* AgCuCl6 [R-3], at 3 GPa: PBEsol reflectance at 589 nm 53.54 %, n(589 nm) 1.324, extinction coefficient κ (λ = 589 nm) 2.449, n(193 nm) 2.035, extinction coefficient κ (λ = 193 nm) 0.329
* Cu4NiSi2S7 [C2], at 3 GPa: PET-OMat-S (machine-learned potential) average volume per atom 17.0 Å³/atom [experiment: Cu4NiSi2S7 (C2) at ambient pressure: volume 17.69 Å³/atom (diffraction)]
* CrRu₂Ni₉ [P4/mmm, #123]: r2SCAN density of states within about 0.4 eV of the Fermi energy 0.912 states/eV per atom, spin polarization around the Fermi energy -21.68 %, polycrystalline shear modulus in the Voigt-Reuss-Hill approximation 98.33 GPa, modulus of elasticity (Hill average) 254.0 GPa, elastic tensor component C11 284.9 GPa, elastic tensor component C12 157.7 GPa
* HfCoNiSi₃ [R3m, #160], (0001) biaxial strain, ε∥ = +1.5%, ε⊥ = 0: r²SCAN-L density of states within about 0.2 eV of the Fermi energy 0.340 states/eV per atom
* Na₂O [Fd3̄m, #227], biaxial ε∥ = -1%, (111) plane: r²SCAN+D3(BJ)-ATM calculated minimum direct energy gap 1.518 eV
* ordered Mg₀.₅Cd₀.₂₅Zn₀.₂₅Te [Cm, #8]: r2SCAN average volume per atom 32.8 Å³/atom
* SnSi8C [R3m], at 3 GPa: GFN1-xTB (tight binding) average volume per atom 19.9 Å³/atom
* A15 Fe [Pm3̄n, #223]: OFR2 density of states within about 0.2 eV of the Fermi energy 0.902 states/eV per atom, spin polarization around the Fermi energy -30.91 %, max. atomic spin moment ms 2.567 Bohr magnetons [experiment: Fe (γ (fcc)): ordered moment 0.7 μB (for Fe, precipitates in fcc copper, 1.5-4.6 K, neutron diffraction)]